Computed values

We ran MS1 on Mg2Nb2Se7 (C2/m) and found that its volume is 28.8 Å³ per atom.
We ran DFT-LDA on ZnSnAs2 (R3m, rhombohedral) and found that its volume is 24.2 Å³ per atom. Experiment gives ZnSnAs2 (I-42d) a volume of 25.04 Å³/atom (diffraction).
When InNbF6 (Fm-3m, cubic) is calculated with N12, the volume is 25.4 Å³ per atom.
We ran r2SCAN meta-GGA on BeZn2STe2 (P6_3mc, hexagonal) ((11-20) in-plane biaxial strain of +3%) and found that its volume is 24.6 Å³ per atom.
When In4Al2NAs5 (Pm) is calculated with HISS, the volume is 23.6 Å³ per atom.
When Ga4Se3S2 (C2/m) is calculated with DFT-LDA, the volume is 19.4 Å³ per atom.
When Al4PAs2Sb (P-42m) (+1.2% uniaxial strain along [110]) is calculated with GFN1-xTB (tight binding), the volume is 22.4 Å³ per atom.
We ran GGA-PBEsol on La2Al3Sn (Pmm2, orthorhombic) and found that its volume is 25.2 Å³ per atom.
When NaGaSSe (I212121) is calculated with OFR2, the volume is 23.8 Å³ per atom.
We ran r2SCAN meta-GGA on GeSb3 (R-3m, rhombohedral) and found that its volume is 28.9 Å³ per atom.
When MgZnO2 (P-6m2, hexagonal) is calculated with r2SCAN meta-GGA, the volume is 11.2 Å³ per atom.
When Al4N2PAs (Pm, monoclinic) is calculated with r2SCAN meta-GGA, the volume is 15.5 Å³ per atom.